Calculated properties

When SnGe5C2 (Cmm2) is calculated with r2SCAN, the volume is 18.1 Å^3/atom.

When Ag2 Cd1 Ge1 Se3 Te1 (Cm, monoclinic) is calculated with HSE06, the volume is 28.0 Å^3/atom.

When Ag1 Al2 Co4 Cu1 (Cmmm, orthorhombic) (+1.5% isotropic strain within the (001) plane) is calculated with PBEsol, the volume is 12.1 Å^3/atom.

We ran r2SCAN on Ga4 Hf1 Mo2 Ti5 (C2/m, monoclinic) and found that its volume is 16.1 Å^3/atom.

We ran PBEsol on Cd1 Sc1 Y1 (I4mm, tetragonal) and found that its volume is 24.6 Å^3/atom.

When As3 Ga2 In2 Sb1 (Cmm2, orthorhombic) is calculated with optB88-vdW, the volume is 28.6 Å^3/atom.

We ran HISS on In1 Lu5 (P4/mmm, tetragonal) and found that its volume is 29.2 Å^3/atom.

We ran PBEsol on Br1 I2 La1 (P21/m, monoclinic) and found that its volume is 35.0 Å^3/atom.

When C2 Sc2 V1 (C2/c, monoclinic) is calculated with r2SCAN, the volume is 13.6 Å^3/atom.

When Al1 As2 B3 P2 (P3m1, trigonal) (+2% isotropic strain within the (0001) plane) is calculated with PBEsol, the volume is 14.8 Å^3/atom.

We ran GFN1-xTB (tight binding) on GaAl2P2As (I-4m2) and found that its volume is 21.8 Å^3/atom.

When Ga4NAs2Sb (I-42m) is calculated with MACE-MPA-0 (machine-learned potential), the volume is 21.3 Å^3/atom.

When Cd1 O1 (R3m, rhombohedral) is calculated with CAM-B3LYP, the volume is 16.3 Å^3/atom. Experiment gives Cd1 O1 (Fm-3m) a volume of 12.94 Å³/atom (diffraction).

When NbPd3 (Fmmm) is calculated with OFR2, the volume is 15.0 Å^3/atom. Measurements on NbPd3 (I4/mmm) find a volume of 14.90 Å³/atom (diffraction).

When ordered Al0.25Ga0.75N (I-42m, tetragonal) is calculated with PBEsol, the volume is 11.1 Å^3/atom.

We ran LDA on Au1 Ga1 Sc1 Ti1 (P4mm, tetragonal) and found that its volume is 16.5 Å^3/atom.

When ordered AgAl0.5In0.5 (R3m, rhombohedral) is calculated with PET-MAD-S 1.6 (machine-learned potential), the volume is 19.9 Å^3/atom.

We ran PET-MAD-S 1.6 (machine-learned potential) on Sn3Ge5 (R3m) and found that its volume is 27.6 Å^3/atom.

When fcc Au (+1.5% [111] uniaxial strain) is calculated with EAM (force field), the volume is 17.0 Å^3/atom. As measured, unstrained Au (Fm-3m) has a volume of 16.96 Å³/atom (diffraction).

When C4 Hf1 Mo2 Nb1 (Pmm2, orthorhombic) is calculated with r2SCAN+SOC, the volume is 11.0 Å^3/atom.

When Al4 As2 In1 P3 (Imm2, orthorhombic) (-2.4% isotropic strain within the (001) plane) is calculated with r2SCAN, the volume is 21.8 Å^3/atom.

We ran PET-MAD-S 1.6 (machine-learned potential) on Ag2 Au4 Cd1 Zn1 (I4/mmm, tetragonal) (+2% [110] uniaxial strain) and found that its volume is 17.5 Å^3/atom.

We ran PET-MAD-S 1.6 (machine-learned potential) on Al4 As4 B1 Sb1 (I-4m2, tetragonal) and found that its volume is 22.2 Å^3/atom.

We ran r2SCAN on ordered Zn0.75Cd0.25S (Pm-3m, cubic) and found that its volume is 17.4 Å^3/atom.

We ran PET-MAD-S 1.6+D3(BJ) (machine-learned potential) on Al4 As4 In1 Sb1 (Imm2, orthorhombic) and found that its volume is 24.8 Å^3/atom.

We ran PET-OMAD-S (machine-learned potential) on Be1 Cd2 S3 (I-4m2, tetragonal) and found that its volume is 20.7 Å^3/atom.

We ran MACE-MPA-0 (machine-learned potential) on KBa2InBr6 (R3) and found that its volume is 44.6 Å^3/atom.

We ran r2SCAN on As3 In2 Na6 P1 (Cm, monoclinic) and found that its volume is 25.6 Å^3/atom.

When stannite Cu2ZnSiTe4 (+0.75% [110] uniaxial strain) is calculated with PBEsol, the volume is 26.0 Å^3/atom.

When Hg4SSe2Te (R3m) is calculated with r2SCAN+SOC, the volume is 29.7 Å^3/atom.

When As2 Ca2 Cs1 Rb1 (P4mm, tetragonal) is calculated with LDA, the volume is 33.2 Å^3/atom.

When Sc3Pd2Ni (P4/mmm) (-2% uniaxial strain along [110]) is calculated with r2SCAN, the volume is 17.0 Å^3/atom.